formula; symmetry; experimental value; theory; remark; calculated band gap [eV]
Ba2CuTeO6; I4/mmm; -; hybrid DFT (HSE06); -; 2.97
Ba3Y4O9; R3; band gap 5.59 eV (powder, diffuse reflectance); hybrid DFT (HSE06); -; 5.12
PbGe2O5; P21/c; -; hybrid DFT (HSE06); -; 4.22
Hf2V2O9; Cmce; -; hybrid DFT (HSE06); -; 4.43
Cs3Cu3Sb2O8; R-3m; -; an optimally tuned hybrid with spin-orbit coupling; -; 3.98
Na2DyTcO6; P21/c; -; hybrid DFT (HSE06); 4f levels left out; 2.20
La7YGa8O24; Pm; -; hybrid DFT (HSE06); -; 5.46
ZnB4N4; P-3m1; -; hybrid DFT (HSE06); -; 0.00
CuAl31Sn16Te16; P2; -; HSEsol; -; 0.74
Al35O3N33; P3m1; -; hybrid DFT (HSE06); -; 4.55
Ca4LaV3O13; P-3; -; r2SCAN+U; -; 1.89
LuY2AlO6; P21/c; -; hybrid DFT (HSE06); -; 6.56
K3IrO5; Immm; -; hybrid DFT (HSE06); -; 0.91
CsNdS2; R-3m; -; DD-RSH-CAM; 4f levels left out; 3.71
CuThNS; R-3m; -; hybrid DFT (HSE06); -; 2.38
Cs3LiCu2Te2S; Cmcm; -; r2SCANh; -; 2.75